DFT results

Formula, Space group, Case, Method, Remark, Average volume per atom [Å³ per atom], measured
AlSb, "Cmcm, no. 63", -, revPBE, -, 25, AlSb (F-43m): volume 28.86 Å³/atom (diffraction)
NbAlO4, "P2_1, no. 4", -, SevenNet-0 (machine-learned potential), -, 12, -
rhombohedral ZrPbO3, "R3m, no. 160", -, PBE, -, 15, "ZrPbO3 (Pbam): volume 14.27 Å³/atom (100 K, diffraction)"
Mg2ZnO3, P-3m1, -, PET-OMat-S (machine-learned potential), -, 10, -
B1 LiCl, -, +4.5% biaxial strain parallel to (110), r²SCAN, -, 18, unstrained LiCl (Fm-3m): volume 17.00 Å³/atom (diffraction)
ordered Zn0.5Mg0.5S0.5Se0.5, "P3m1, no. 156", at p = 1.5 GPa, PET-OMAD-S (machine-learned potential), -, 22, -
Ga2SnLi2As, "P3m1, no. 156", -, PBEsol, -, 19, -
Pb2SiC, "Cm, no. 8", -, PBE, -, 23, -
ordered In0.8Ga0.2As, "R3m, no. 160", -, PBEsol, -, 27, -
ordered Cd0.5Hg0.5Se0.5Te0.5, "Pmm2, no. 25", -3% biaxial strain parallel to (001), PBEsol+SOC, -, 31, -
GaTlZnO4, "R3m, no. 160", uniaxial [11-20] strain of +2%, PET-OMAD-S (machine-learned potential), -, 12, -
SiSnO4, P-4m2, -, WC, -, 11, -
InGa2Al2As5, I-4m2, -, GFN1-xTB (tight binding), -, 23, -
HgMn2S3, "Imm2, no. 44", ferromagnetically ordered, PBE, -, 24, -
HfWO5, Pmn21, -0.5% uniaxial strain along [001], PBE, -, 14, -
Ba3FeN3, P63/m, -, PBEsol, -, 22, -
CuTa, "C2/m, no. 12", uniaxial [100] strain of -0.5%, ADP (force field), doubtful: it relaxed to a cell whose proportions differ from the given one's by over 8%, 16, -
TaSi3C2Ge2, "Cmm2, no. 35", at p = 5 GPa, PBEsol, -, 15, -
AuCrO2, C2/m, -, MACE-MPA-0 (machine-learned potential), doubtful, 13, -
CoRu2Ta, "P4/mmm, no. 123", -, PBEsol, -, 13, -
SnSi2O6, C2, +2% uniaxial strain along [001], rev-vdW-DF2, -, 14, -
Sn3MgO4, "Pm, no. 6", at p = 2 GPa, PBE, -, 19, -
ordered Hf0.5Zr0.5Cl4, "P2, no. 3", -, vdW-DF-cx, -, 26, -
GeSi3C3Sn, "P3m1, no. 156", -, PBEsol, -, 14, -
ordered Sn0.5Ge0.5O2, "Pmn2_1, no. 31", -, rigid-ion Morse (force field), -, 11, -
FeCo, "Cmmm, no. 65", -3% biaxial strain parallel to (001), PBEsol, -, 11, unstrained FeCo (Pm-3m): volume 11.66 Å³/atom (diffraction)
BaAs2, "P6/mmm, no. 191", -, PBE+D3, -, 28, BaAs2 (Pc): volume 28.99 Å³/atom (diffraction)
ordered Sn0.5Ge0.5, "R3m, no. 160", -, MACE-MPA-0 (machine-learned potential), -, 29, -
HfCdCl6, "R-3m, no. 166", -, rev-vdW-DF2, doubtful, 34, -
CdBa2B6O12, "R-3, no. 148", -, SevenNet-0 (machine-learned potential), -, 13, -
ordered KTa0.5Nb0.5O3, "P4mm, no. 99", uniaxial [100] strain of -0.75%, PBE, -, 13, -
GeSiCSn, "Pmm2, no. 25", -, MACE-MPA-0 (machine-learned potential), doubtful: it relaxed to a cell whose proportions differ from the given one's by over 8%, 18, -